Computed values

According to rMS-RPBEl, NbZn2Si [P4/mmm] has an electronic density of states near the Fermi level (within about 0.2 eV) of 0.480 states/eV per atom and a mean carrier speed at the Fermi energy of 5.555 10⁵ m/s.
According to GGA-PBEsol, monoclinic ordered HgS$_{0.4}$Se$_{0.2}$Te$_{0.4}$ [C2/m, monoclinic] has an electronic density of states near the Fermi level (within about 0.2 eV) of 0.398 states/eV per atom.
At the AM05 level, monoclinic ordered Al$_{0.5}$Ga$_{0.5}$SbO$_4$ [P2, monoclinic] (biaxially strained by -1% in the (001) plane) shows a calculated minimum direct energy gap of 2.051 eV.
At the r2SCAN meta-GGA level, orthorhombic PdSi [Cmcm, orthorhombic] shows an atomic volume of 15.4 Å^3/atom. Experimentally, PdSi (Pnma) has a volume of 14.65 Å³/atom (diffraction).
At the GGA-PBEsol level, MnP-type WP [Pnma] (+2% uniaxial strain along [100], other dimensions held) shows an electronic density of states near the Fermi level (within about 0.2 eV) of 0.432 states/eV per atom, an energy difference ΔE with respect to the unstrained lattice of 6.419 meV atom⁻¹ and a uniaxial stress (+ tensile, − compressive) of 6.799 GPa.
According to HSE06 hybrid DFT, orthorhombic O$_5$Sc$_2$Si [Cmc2$_1$, orthorhombic] has a lowest Γ-point phonon frequency excluding acoustic modes (imaginary reported as negative) of 130.4 cm^-1.
At the LAK level, orthorhombic CdCu$_2$GeS$_2$Te$_2$ [Fmm2, orthorhombic] (remark: doubtful) shows a conduction-band effective mass of 0.29 mₑ.
At the HSE06 hybrid DFT level, Ni3InSn2 [P6/mmm] (+3% biaxial strain in the (0001) plane) shows a calculated band gap of 0.00 eV.
According to optB88-vdW, orthorhombic Al$_3$SiTa$_2$ [Fmmm, orthorhombic] (remark: without LO-TO splitting) has a highest-frequency Γ mode without LO–TO splitting of 405 cm^-1.
According to rev-vdW-DF2, monoclinic Cd$_3$GaIn$_2$Sr$_2$Zn$_2$ [C2, monoclinic] has a calculated band gap of 0.00 eV.
At the MACE-MPA-0+D3(BJ) (machine-learned potential) level, monoclinic Ca$_2$HfLi$_2$Se$_5$ [C2/m, monoclinic] shows a VRH shear modulus G of 29.08 GPa, an aggregate Young's modulus Y (VRH) of 72.84 GPa, an ω$_{max}$(Γ) of the simulation cell of 450.9 cm^-1, a Voigt-Reuss-Hill Poisson ratio ν$_{VRH}$ of 0.252, an isotropic aggregate V$_P$ of 4.163 km s⁻¹ and a polycrystalline transverse sound velocity of 2.396 km s⁻¹.
At the PET-OMat-S (machine-learned potential) level, ScInSe2 [P63/mmc] (-1% biaxial strain in the (0001) plane) shows a lowest Γ-point phonon frequency excluding acoustic modes (imaginary reported as negative) of 35.74 cm^-1.
According to GGA-PBEsol, rhombohedral ordered AlAs$_{0.5}$Sb$_{0.5}$ [R$\bar{3}$m, rhombohedral] has a Debye temperature (elastic) of 322.3 K.
According to BEEF-vdW, rock-salt SeSn (+2.4% strain along the [110] axis, no transverse cell relaxation) has a calculated band gap of 0.00 eV. Experiment gives unstrained SeSn (orthorhombic distorted rock salt) a band gap of 0.9 eV (300 K, indirect).
According to HSE06 hybrid DFT, LaTi3 [P-6m2] (remark: without LO-TO splitting) has a highest-frequency Γ mode without LO–TO splitting of 256 cm^-1.
According to GGA-PBEsol, orthorhombic ordered Ba$_{0.75}$Sr$_{0.25}$ [Pmm2, orthorhombic] has a calculated band gap of 0.00 eV.